First-principles data

PBE+U predicts that O6Sr2TaTi (P4/mmm) has a volume of 12.9 Å³/atom.
DFT-PBEsol gives TiTaAl4 (Imma) (-1.5% uniaxial strain along [010]) a volume of 15.6 Å³/atom.
Experiment gives In (I4/mmm) a volume of 25.49 Å³/atom (diffraction). DFT-PBEsol gives In (I4/mmm) a volume of 25.6 Å³/atom.
PBE+U predicts that InMnO3 (P63/mmc) (remark: not the ground state) has a volume of 12.3 Å³/atom.
As measured, GaSe (P63mc) has a volume of 24.41 Å³/atom (diffraction). PBE+D3(BJ) gives 4H-GaSe a volume of 24.4 Å³/atom.
DFT-PBE predicts that Mg4SSeTe2 (I4/mmm) has a volume of 23.2 Å³/atom.
Experimentally, AlO4Ta (C2/m) has a volume of 11.73 Å³/atom (diffraction). PET-OMat-S (machine-learned potential) gives AlO4Ta (Cmc21) a volume of 12.2 Å³/atom.
vdW-DF-C09 predicts that MgN2Si (R3m) has a volume of 11.0 Å³/atom.
PET-MAD-S 1.6 (machine-learned potential) predicts that In2N4ScY (Pmmm) has a volume of 12.8 Å³/atom.
When Ga2Zr3 (P4/mbm) is measured, the volume is 19.94 Å³/atom (diffraction). DFT-PBE gives Ga2Zr3 (P4/mbm) a volume of 20.1 Å³/atom.
PET-MAD-S 1.6 (machine-learned potential) predicts that GeMoSi3Ti3 (Pm) has a volume of 15.2 Å³/atom.
As measured, BP (F-43m) has a volume of 11.68 Å³/atom (diffraction). DFT (LDA) predicts that wurtzite BP has a volume of 11.3 Å³/atom.
DFT-PBE predicts that Fe7Pd (Cmmm) (under uniaxial strain of -1% in the [100] direction) has a volume of 12.2 Å³/atom.
Measurements on Fe6Ge6Nb (P6/mmm) find a volume of 13.40 Å³/atom (diffraction). revPBE gives Fe6Ge6Nb (P6/mmm) (magnetic moments reversed on every other (0001) plane) a volume of 13.9 Å³/atom.
DFT-PBE predicts that PtRu11 (Pmm2) (under uniaxial strain of +1.5% in the [100] direction) has a volume of 14.0 Å³/atom.
DFT-PBEsol predicts that L10 FePd (P4/mmm) has a volume of 13.2 Å³/atom.